[PW91] Ag4Bi intermetallic in Ccce: D(E) averaged from about 0.2 eV below to about 0.2 eV above EF = 0.319 states/eV per atom
[PBE] Ni3AgInBi intermetallic in P3m1: D(E) averaged from about 0.2 eV below to about 0.2 eV above EF = 0.447 states/eV per atom
[PBEsol] nickel monosilicide in Pmmn, -2.25% uniaxial strain along [100]: D(E) averaged from about 0.2 eV below to about 0.2 eV above EF = 0.270 states/eV per atom, Fermi velocity averaged over the Fermi surface = 5.795 10⁵ m/s, strain energy per atom = 1.679 meV per atom, uniaxial normal stress (compression negative) = -1.832 GPa
[r²SCAN] SrPd2Si2 in I4/mmm: D(E) averaged from about 0.2 eV below to about 0.2 eV above EF = 0.542 states/eV per atom
[BLYP] VPbPCl, nanosheet, on the lattice of TaPbPCl (remark: doubtful): D(E) averaged from about 0.2 eV below to about 0.2 eV above EF = 0.427 states/eV per atom
[PBE+D3] mercury indium oxide (HgInO2) in P4mm: D(E) averaged from about 0.2 eV below to about 0.2 eV above EF = 0.351 states/eV per atom
[LDA] nickel indium antimonide (Ni2InSb) in Pmn21, -1.5% uniaxial strain along [001]: D(E) averaged from about 0.2 eV below to about 0.2 eV above EF = 0.381 states/eV per atom, strain energy per atom = 0.605 meV per atom, uniaxial normal stress (compression negative) = -0.680 GPa
[revPBE] lead strontium hafnium oxide (Pb2SrHfO6) in Fm-3m, on the lattice of Pb2SrIrO6: D(E) averaged from about 0.2 eV below to about 0.2 eV above EF = 1.264 states/eV per atom
[r²SCAN] ordered Ba0.5Sr0.5RuO3 in Amm2: D(E) averaged from about 0.2 eV below to about 0.2 eV above EF = 0.612 states/eV per atom
[r²SCAN] Hf2VCN2 in Imm2, -3% biaxial strain in the (010) plane (remark: not the ground state; doubtful): D(E) averaged from about 0.2 eV below to about 0.2 eV above EF = 0.467 states/eV per atom, strain energy per atom = 41.16 meV per atom, average in-plane stress (tensile positive) = -21.77 GPa
[LDA] ruthenium iridium nickel silicide (RuIr3Ni2Si3) in P3m1, -2% uniaxial strain along [0001]: D(E) averaged from about 0.2 eV below to about 0.2 eV above EF = 0.692 states/eV per atom
[PBEsol] gold aluminum tin oxide (AuAlSn2O6) in Pmm2, at 5 GPa (remark: doubtful): D(E) averaged from about 0.2 eV below to about 0.2 eV above EF = 0.161 states/eV per atom
[PBEsol] trichromium silicide in Fm-3m, +2% biaxial strain in the (110) plane (remark: doubtful): D(E) averaged from about 0.2 eV below to about 0.2 eV above EF = 0.842 states/eV per atom, Fermi velocity averaged over the Fermi surface = 2.672 10⁵ m/s, spin polarization near EF = -7.14 %, largest single-site spin moment (m_max) = 0.858 Bohr magnetons, strain energy per atom = 9.785 meV per atom, average in-plane stress (tensile positive) = 7.239 GPa
[r²SCAN] TaSi4C5 in P3m1: D(E) averaged from about 0.2 eV below to about 0.2 eV above EF = 0.216 states/eV per atom
[LAK] tantalum niobium nitride (TaNb2N3) in P-3m1: D(E) averaged from about 0.2 eV below to about 0.2 eV above EF = 0.436 states/eV per atom
[PBE] platinum palladium silicide (PtPdSi2) in Pmn21, +3% uniaxial strain along [010]: D(E) averaged from about 0.2 eV below to about 0.2 eV above EF = 0.247 states/eV per atom
[r²SCAN] Pd2Cu2InSnBi2 in P3m1, +3.38% shear strain between [1-100] and [0001]: D(E) averaged from about 0.2 eV below to about 0.2 eV above EF = 0.342 states/eV per atom, strain energy per atom = 3.477 meV per atom, shear stress τ = 1.606 GPa
[LDA] NiPt intermetallic in R-3m: D(E) averaged from about 0.2 eV below to about 0.2 eV above EF = 1.624 states/eV per atom, Fermi velocity averaged over the Fermi surface = 3.200 10⁵ m/s, spin polarization near EF = -55.22 %, largest single-site spin moment (m_max) = 0.704 Bohr magnetons; vs lab value: Ni0.5Pt0.5 (alloy, Fm-3m): ordered moment = 0.28 μB (for Ni, magnetic diffuse neutron scattering)
[LDA (VWN)] rock-salt TaC in Fm-3m: D(E) averaged from about 0.2 eV below to about 0.2 eV above EF = 0.316 states/eV per atom, Fermi velocity averaged over the Fermi surface = 9.509 10⁵ m/s
[rSCAN] tin carbide (SnC7) in Cm: D(E) averaged from about 0.2 eV below to about 0.2 eV above EF = 0.202 states/eV per atom
[r²SCAN] Cu6SnSb in Pmm2: D(E) averaged from about 0.2 eV below to about 0.2 eV above EF = 0.209 states/eV per atom
[SCAN] RuCoNiAl3 in P4mm: D(E) averaged from about 0.2 eV below to about 0.2 eV above EF = 0.360 states/eV per atom
[rVV10] cadmium silicon phosphide in P3m1: D(E) averaged from about 0.2 eV below to about 0.2 eV above EF = 0.360 states/eV per atom, Fermi velocity averaged over the Fermi surface = 3.371 10⁵ m/s
[PBEsol] TiWCo4 intermetallic in F-43m: D(E) averaged from about 0.2 eV below to about 0.2 eV above EF = 1.623 states/eV per atom, spin polarization near EF = -12.99 %, largest single-site spin moment (m_max) = 0.351 Bohr magnetons
[PBE+D3(BJ)] vanadium platinum telluride (VPtTe4) in P2/m: D(E) averaged from about 0.2 eV below to about 0.2 eV above EF = 0.584 states/eV per atom, spin polarization near EF = 45.47 %, largest single-site spin moment (m_max) = 1.611 Bohr magnetons
[PBEsol+D3(BJ)] Au2In3 intermetallic in C2/m, on the lattice of Cu2In3: D(E) averaged from about 0.2 eV below to about 0.2 eV above EF = 0.330 states/eV per atom
[PBE] BaMnPbBi intermetallic in Imm2, +3.6% uniaxial strain along [001]: D(E) averaged from about 0.2 eV below to about 0.2 eV above EF = 0.576 states/eV per atom, largest single-site spin moment (m_max) = 3.845 Bohr magnetons, strain energy per atom = 2.056 meV per atom, uniaxial normal stress (compression negative) = 0.612 GPa
[PBEsol] MnFePdNi5 intermetallic in P4/mmm, -0.75% biaxial strain in the (001) plane: D(E) averaged from about 0.2 eV below to about 0.2 eV above EF = 0.768 states/eV per atom, spin polarization near EF = -35.00 %, largest single-site spin moment (m_max) = 3.226 Bohr magnetons, strain energy per atom = 1.095 meV per atom, average in-plane stress (tensile positive) = -1.967 GPa
[PBEsol] L10 NiFe, -1.6% uniaxial strain along [001]: D(E) averaged from about 0.2 eV below to about 0.2 eV above EF = 0.635 states/eV per atom, Fermi velocity averaged over the Fermi surface = 4.541 10⁵ m/s, spin polarization near EF = -35.43 %, largest single-site spin moment (m_max) = 2.540 Bohr magnetons, strain energy per atom = 1.892 meV per atom, uniaxial normal stress (compression negative) = -3.476 GPa; vs lab value: unstrained NiFe (alloy, Fm-3m): ordered moment = 2.6 μB (for Fe, neutron diffuse scattering)
[revPBE] niobium disulfide, nanosheet: D(E) averaged from about 0.2 eV below to about 0.2 eV above EF = 0.889 states/eV per atom
[LDA] ordered Ga0.5Al0.5 in Cmmm (remark: doubtful: the k-mesh, or the interpolation on it, may be too coarse): D(E) averaged from about 0.2 eV below to about 0.2 eV above EF = 0.398 states/eV per atom, Fermi velocity averaged over the Fermi surface = 14.63 10⁵ m/s
[PBEsol] Pt7Ni intermetallic in P2/m, -1% biaxial strain in the (001) plane: D(E) averaged from about 0.2 eV below to about 0.2 eV above EF = 1.655 states/eV per atom, spin polarization near EF = -21.92 %, largest single-site spin moment (m_max) = 0.756 Bohr magnetons, strain energy per atom = 3.848 meV per atom, average in-plane stress (tensile positive) = -4.472 GPa